Computed values

Q: What does optB88-vdW give for Li4Ta3NbO12 (R3, rhombohedral) (remark: doubtful: it includes the strain energy of another functional's geometry)?
A: The E_form is -3.08 eV per atom.

Q: What does EAM (force field) give for the (010) surface of W4Ag (Fmmm) (4.5 Å film)?
A: The surface formation energy is 2.12 J/m2.

Task: estimate the GGA-PBEsol result for v_Nb^{×} in TiNbGe4 (F222, orthorhombic) (36 atoms per supercell).
Answer: electronic density of states near the Fermi level (within about 0.4 eV) 0.382 states/eV per atom

Task: estimate the LDA result for Se_As in InGaAsSb (R3m, rhombohedral) (substitution level 1/7).
Answer: electronic density of states near the Fermi level (within about 0.4 eV) 0.153 states/eV per atom

Q: What does r²SCAN give for GaAl4Sb5 (Imm2)?
A: The effective mass of electrons is 0.18 m₀.

Task: estimate the GLLB-SC result for a sheet of SnGeSeTe (Pm) (3 layers).
Answer: theoretical band gap 0.78 eV

Task: estimate the GGA-PBEsol result for Fe_Sn^{×} in Fe3Sn (P63/mmc, hexagonal) (24 atoms per supercell).
Answer: electronic density of states near the Fermi level (within about 0.4 eV) 0.908 states/eV per atom, spin polarization near the Fermi level -32.18 %, total spin moment ms of the cell 42.44 μB and largest local spin magnetic moment μ_spin 2.734 μB

Task: estimate the rev-vdW-DF2 result for WGeSi(110) surface (I4mm, tetragonal) (9.2 Å thick film) (remark: doubtful: it includes the strain energy of another functional's geometry).
Answer: surface formation energy 2.22 J/m2

Task: estimate the MACE-MPA-0 (machine-learned potential) result for PbCaTiRuO6 (I-4) (remark: doubtful: the cell and its end members may not have kept one structure).
Answer: energy of mixing ΔE_mix (reference states: PbCaRu2O6 and PbCaTi2O6, both in space group I-42m) -14.96 meV atom⁻¹

Q: What does MACE-MPA-0 (machine-learned potential) give for dicesium tin hexaiodide double perovskite(111) surface (13.9 Å thick film)?
A: The surface formation energy is 0.04 J/m2.

Q: What does r²SCAN give for Al_Sn in cobalt distannide (I4/mcm, tetragonal) (substitution level 1/16)?
A: The electronic density of states near the Fermi level (within about 0.4 eV) is 0.497 states/eV per atom.

Q: What does rev-vdW-DF2+U give for Sn_Al in FeAl2F9 (P-3m1, trigonal) (16.7% Sn substitution) (remark: doubtful: the result may have an error that comes from the set-up or the analysis)?
A: The theoretical largest Eg near the Fermi energy is 2.827 eV.

Task: estimate the GGA-PBEsol result for HfSnS2Se2 (Cm, monoclinic) (remark: doubtful).
Answer: polycrystalline shear modulus in the Voigt-Reuss-Hill approximation 21.45 GPa, isotropic Young's modulus in the Voigt–Reuss–Hill (VRH) scheme 53.97 GPa and polycrystalline Poisson's ratio ν (Hill average) 0.258

Q: What does GGA-PBEsol give for C_N (site 3 of 8) in Ge3Si3N8 (Pm, monoclinic) (substitution level 1/16)?
A: The total spin moment ms of the cell is 1 μB and the largest local spin magnetic moment μ_spin is 0.373 μB.

Q: What does HSE06@PBE give for β-trisilicon tetranitride(0001) surface (P63/m, hexagonal) (7.3 Å thick film)?
A: The theoretical band gap is 3.21 eV.
In the lab, bulk Si3N4 (amorphous) shows a band gap of 5.0 eV (298 K).

Task: estimate the GGA-PBE result for InGaNAs(11-20) surface (P3m1, trigonal) (5.3 Å thick film).
Answer: valence band maximum below the vacuum level 4.64 eV

Task: estimate the GGA-PBE result for La_Y in MgY2Ge2 (P4/mbm, tetragonal) (substitution level 1/12).
Answer: lattice parameter a 7.309 angstrom, cell length c 4.273 angstrom, mean dopant-site bond length (CN = 15) 3.430 angstrom and change in cell volume per atom 1.390 %

Q: What does MACE-MPA-0 (machine-learned potential) give for TiCoSi4(010) surface (Amm2, orthorhombic) (5.2 Å thick film) (remark: doubtful: the cell's symmetry or starting geometry may have kept it from a lower structure)?
A: The surface formation energy is 1.41 J/m2.

Task: estimate the MS2 result for C_N in TaMoN2 (P-3m1, trigonal) (5.56% C substitution).
Answer: electronic density of states near the Fermi level (within about 0.4 eV) 0.367 states/eV per atom

Q: What does LDA give for hafnium zirconate (P21/c, monoclinic) (remark: doubtful)?
A: The effective mass of electrons is 0.73 m₀.

Task: estimate the PET-OMAD-S (machine-learned potential) result for a neutral Pd vacancy in L12 Pd3Sn (Pm-3m) (32-atom cell, Pd-rich).
Answer: ΔEf 1.40 eV

Q: What does PW91 give for Ta6C2N (P312, trigonal)?
A: The electronic density of states near the Fermi level (within about 0.4 eV) is 0.337 states/eV per atom.

Q: What does MACE-MPA-0 (machine-learned potential) give for Pa4S7O (P-43m, cubic)?
A: The E_form is -1.77 eV per atom.

Task: estimate the GGA-PBE result for O_Cl (site 1 of 3) in Na3Ag2Cl5 (C2/m, monoclinic) (substitution level 1/15).
Answer: total spin moment ms of the cell 1 μB and largest local spin magnetic moment μ_spin 0.645 μB

Q: What does GGA-PBEsol give for the (0001) surface of rhombohedral Bi (R-3m) (15.5 Å film)?
A: The work function Φ is 4.13 eV.
As measured, Bi (R-3m) has a work function of 4.35 eV (polycrystal).

Q: What does LDA give for Cu2Al3(101) surface (I4/mmm, tetragonal) (10.9 Å thick film)?
A: The work function Φ is 4.47 eV.

Task: estimate the PBE+D3(BJ) result for AgSiF6 (P-1).
Answer: volume 12.5 A^3/atom

Q: What does GGA-PBE give for Al2NP (P3m1)?
A: The volume is 15.2 A^3/atom.

Q: What does WC give for the (10-10) surface of HgTe (P3221) (9.6 Å film)?
A: The theoretical band gap is 0.88 eV.
When bulk HgTe (F-43m) is measured, the band gap is 0 eV (a semimetal, at an unstated temperature).

Q: What does PET-OMat-S (machine-learned potential) give for Ca2Y2CAs2 (P-6m2, hexagonal)?
A: The E_form is -0.65 eV per atom.

Q: What does PBE+D3(BJ) give for rock-salt silver monobromide(001) surface (11.7 Å thick film)?
A: The surface formation energy is 0.33 J/m2.

Task: estimate the EAM (force field) result for AlCu(001) surface (Pmmn, orthorhombic) (20.7 Å thick film).
Answer: surface formation energy 1.19 J/m2